First-principles data

Within PBEsol, MgScGaO4 (space group R3m) is found to have a volume of 11.2 Å³/atom.

O replacing N (site 1 of 2) in orthorhombic MgGeN$_2$ (1 in 16) was studied in PBEsol, where its calculated widest gap near the Fermi level equals 2.343 eV and its calculated gap between filled and empty levels equals 0.000 eV. In the lab, MgGeN2 (Pna21) shows a band gap of 4.28 eV (film, optical transmittance).

Within LDA, zinc-blende CuCl (space group F-43m) is found to have a bulk modulus of 71 GPa. Measurements on it find a bulk modulus of 38.1 GPa (powder, high-pressure neutron diffraction).

ordered MgCl$_{0.5}$Br$_{1.5}$ (space group P2/m) was studied in PBE+D3(BJ), where its bulk modulus equals 20 GPa.

Within LDA, a neutral missing Ge atom (site 4 of 5) in ordered Ge$_{0.3125}$Si$_{0.6875}$ (space group Pm) (32-atom cell) is found to have a calculated gap between filled and empty levels of 0.000 eV.

Within HSE06@PBE, a (10-10)-oriented Ga$_3$PAs$_2$ surface (space group P6$_3$mc) (6.8 Å film) is found to have an electron affinity of 3.54 eV.

VTaC2 (space group P4/mmm) was studied in PBE, where its bulk modulus equals 308 GPa.

A sheet of alpha-GeSe (space group Pnma) (2 layers) was studied in HSE06@PBE, where its calculated band gap equals 1.62 eV. Measurements on GeSe (Pnma) find a band gap of 1.26 eV (nanostructure, 4 layers, diffuse reflectance).